According to DFT (PBE), a sheet of SnBiSbTe4 has a calculated band gap of 0.71 eV.

At the DFT-LDA level, palladium thiophosphate in P3̄m1 shows a mean electron effective mass of 1.04 electron masses.

According to r2SCAN meta-GGA, nitratine (nitrate of soda) (uniaxially strained by -1% along [112̄0]) has a mean electron effective mass of 2.57 electron masses.

According to DFT (PBEsol), FePtPdNi in Pmmm (-1.2% biaxial strain in the (100) plane) has a longest distance from Pd to its first shell of neighbours of 2.654 Å and a strain normal to the (100) plane of 1.539 %.

At the DFT (PBEsol) level, CaPd₂P₂ in I4/mmm (+1% (001) biaxial strain) shows a strain normal to the (001) plane of -0.922 %.

When Pd (Fm-3m) is measured, the volume is 14.71 Å³/atom (diffraction). At the GFN1-xTB (tight binding) level, palladium in I4/mmm shows a volume of 15.8 Å³ per atom.

According to DFT (PBEsol), W₂MoSi₆ in C222 (+0.75% (001) biaxial strain) has a calculated band gap of 0.00 eV.

At the rigid-ion Morse (force field) level, MgZn₂O₃ in C2/m (+0.75% (001) biaxial strain) shows an energy relative to the unstrained cell of 1.207 meV/atom and a mean in-plane stress, positive in tension of 2.755 GPa.

At the DFT (PBEsol) level, InGaAl₂O₆ in Cm (uniaxially strained by -3% along [100]) shows a volume of 10.7 Å³ per atom.

According to DFT (PBEsol), ZrSi₅C₆ in P3m1 (keeping the TiSi₅C₆ lattice) (remark: doubtful) has a mean electronic relative permittivity of 11.27 and a long-wavelength refractive index (mean over directions) of 3.357.

At the PBE+D3(BJ) level, ScSbTe₃ in Cm (pressure: 1 GPa) shows a density of 6.557 g/cm³, a mean distance to the nearest neighbour of 2.932 Å and a mean distance from the Sc site to its 5 nearest neighbours of 2.971 Å.

According to r2SCAN meta-GGA, Mg₄Co₆O₁₃ in Fmm2 has a largest spin moment on one atom of 2.870 μB.